compound & symmetry & case & theory & remark & result & observed \\
\hline
YScCu & P4/nmm, no. 129 & - & optB88-vdW & - & ΔE$_f$ -0.21 eV atom⁻¹ & - \\
MgAu2ZnAl & P3m1 & - & PBEsol+D3(BJ) & - & ΔE$_f$ -0.39 eV atom⁻¹ & - \\
Nb$_2$Pt & I4/mcm, no. 140 & - & r²SCAN & - & density of electronic states g(E) within roughly 0.2 eV on either side of the Fermi level 0.865 states/eV per atom & - \\
Hf$_2$O & P4$_2$/mnm, no. 136 & - & HSE & - & calculated energy gap 0.00 eV & - \\
AlBNAs & Amm2, no. 38 & - & r²SCAN+D3(BJ) & - & ΔE$_f$ -0.65 eV atom⁻¹ & - \\
GaAlN$_2$ & P4/nmm, no. 129 & biaxial ε$_∥$ = +1.6%, (001) plane & revTPSS & - & average volume per atom 9.1 Å^3/atom & - \\
RhAlCl$_6$ & C2, no. 5 & - & DD-RSH-CAM & - & calculated energy gap 5.44 eV & - \\
Pb$_3$TeO$_4$I$_2$ & Amm2, no. 38 & - & r²SCAN & - & lattice parameter along the a axis 5.729 Å; b 5.749 Å; c 13.82 Å; D$_{calc}$ 7.787 g cm⁻³; average nearest-neighbor distance ⟨d$_{NN}$⟩ 2.456 Å & Pb3TeO4I2 (tetragonal): density 7.73 g/cm³ (powder, X-ray density) \\
Be2Si2Bi3Sb & C2 & - & GGA-PBEsol & - & elastic Debye temperature θ$_D$ 254.0 K & - \\
KRbS & P4$_2$/mmc, no. 131 & - & evGW0@r²SCAN & - & calculated energy gap 3.93 eV & - \\
3R-tantalum disulfide & - & biaxial ε$_∥$ = +1%, (0001) plane & rev-vdW-DF2 & without LO-TO splitting & highest phonon wavenumber at q = 0 (without LO–TO splitting) 398 cm^-1 & unstrained TaS2 (2H, P63/mmc): highest zone-centre phonon 404 cm⁻¹ (single crystal, 300 K, Raman spectroscopy) \\
ZrPd6Sb & P4/mmm & - & HSE & doubtful: it includes the strain energy of another functional's geometry & ΔE$_f$ -0.77 eV atom⁻¹ & - \\
CsInSe2 & C2/c & - & r²SCAN+D4 & - & average volume per atom 37.4 Å^3/atom & - \\
Ti2Pt3Ga & P4/mmm & - & GGA-PBEsol & - & lowest zone-center optical phonon frequency (negative if imaginary) 68.36 cm^-1 & - \\
aluminum vanadate (AlVO$_4$) & Fd$\bar{3}$m, no. 227 & - & HSE & - & calculated energy gap 4.50 eV & - \\
TiNiCuAl & P-6m2 & - & GGA-PBEsol & without LO-TO splitting & highest phonon wavenumber at q = 0 (without LO–TO splitting) 376 cm^-1 & - \\
ZrMoSe$_2$Te$_2$ & P2/m, no. 10 & - & rVV10 & - & lowest zone-center optical phonon frequency (negative if imaginary) 67.70 cm^-1 & - \\
CsBrF$_2$ & R$\bar{3}$m, no. 166 & - & r²SCAN & - & m$_e$* 1.32 m0 & - \\
Mg2ScAu & F-43m & - & r²SCAN & - & density of electronic states g(E) within roughly 0.2 eV on either side of the Fermi level 0.438 states/eV per atom; average Fermi velocity 4.185 10⁵ m/s; isotropically averaged Drude plasma energy 3.220 eV; direction-averaged resistivity scaling figure of merit (ρ$_{0λ}$) 21.98 10⁻¹⁶ Ω m² & - \\
KCdP & P4/nmm, no. 129 & - & mBJ & - & m$_e$* 0.32 m0 & - \\
Pt6AuBi & Fm-3m & - & PET-OMat-S (machine-learned potential) & - & G$_{VRH}$ 24.24 GPa; polycrystalline Young's modulus (Hill) 69.64 GPa; C11 197.2 GPa; C12 176.1 GPa; C44 41.80 GPa; ν (Hill average) 0.437 & - \\
K$_3$Lu$_3$SeS$_5$ & P31m, no. 157 & - & r²SCAN & - & ΔE$_f$ -2.09 eV atom⁻¹ & - \\
CdZnSn & P6$_3$mc, no. 186 & cell parameters taken from MgZnSn & GGA-PBEsol & - & density of electronic states g(E) within roughly 0.2 eV on either side of the Fermi level 0.339 states/eV per atom; isotropically averaged Drude plasma energy 7.075 eV; Drude ħω_p (ab-plane component) 7.462 eV; free-carrier plasma energy in the c direction 6.230 eV; direction-averaged resistivity scaling figure of merit (ρ$_{0λ}$) 10.51 10⁻¹⁶ Ω m²; bulk resistivity × MFP, basal plane 9.415 10⁻¹⁶ Ω m² & - \\
YV$_2$Ga$_2$ & I4/mmm, no. 139 & - & SevenNet-0 (machine-learned potential) & - & lowest zone-center optical phonon frequency (negative if imaginary) 87.31 cm^-1 & - \\